Computed values

crystal	symmetry	case	theory	result	observed
NaCaGa4P4	P-3m1	-	PBEsol	net spin moment 0.00 μB/atom	-
CrO2	Pbcn	-	r²SCAN	site magnetic moment (max.) 1.87 Bohr magnetons; net magnetization 0.84 T; unsigned degree of spin polarisation at EF 100 %; energy of the lowest non-ferromagnetic order relative to the ferromagnetic state 62 meV per magnetic atom	CrO2 (rutile, P42/mnm): saturation magnetisation 0.647 T (293 K)
Ni3TeO6	Ia-3	-	r²SCAN	site magnetic moment (max.) 1.63 Bohr magnetons; net magnetization 0.00 T; energy of the lowest non-ferromagnetic order relative to the ferromagnetic state -8 meV per magnetic atom	Ni3TeO6 (R3): ordered moment 1.93 μB (for Ni, 1.5 K, neutron powder diffraction)
LiLuMg2Cd4Te8	P3m1	-	r²SCAN	formation energy per atom -0.88 eV per atom	-
AgO2	P-3m1	-	r2SCAN+rVV10	net spin moment 0.00 μB/atom	-
ScCuAl4	P4/mmm	-	r²SCAN	phonon-limited resistivity along the most conductive direction at 300 K 8.41 μΩ cm; resistivity anisotropy ρ_max/ρ_min 2.17; phonon contribution to the resistivity at 77 K (Ziman formula, r2SCAN meta-GGA) 1.11 μΩ cm; temperature coefficient of the phonon-limited resistivity at 300 K in r2SCAN 0.393 % per K; r2SCAN Drude scattering time τ at 300 K 20.7 fs; ħω_p (r²SCAN) 4.81 eV	-
Rb3ReO5	P-1	-	r²SCAN	high-frequency relative permittivity 2.64; minimum optical phonon frequency at q = 0 20 cm-1; highest zone-centre vibrational frequency including the LO shift 883 cm-1	-
SnMo2O8	C2	temperature: 300	r2SCAN+rVV10	phonon thermal conductivity along the c axis at 300 K from r2SCAN Boltzmann transport calculations 1.12 W/m·K	-
LiZnInAsP	P3m1	-	r²SCAN	V/N 20.1 A^3/atom	-
TaPdPt2	I4/mmm	-	r²SCAN	ω_log (r2SCAN) 14.7 meV; twice the first moment of the Eliashberg function α²F(ω) 47 meV²	-
CuAu-ordered CuAlS2	-	-	DD-RSH-CAM with spin-orbit coupling	calculated excess of the smallest direct bandgap over the fundamental bandgap at the DD-RSH-CAM level 0.00 eV	-
YB2C2	P4/mbm	spin-orbit: if heavy	anisotropic Eliashberg theory in r2SCAN	anisotropic Eliashberg Tc with the r2SCAN functional (incl. SOC correction, if any) 2.9 K	-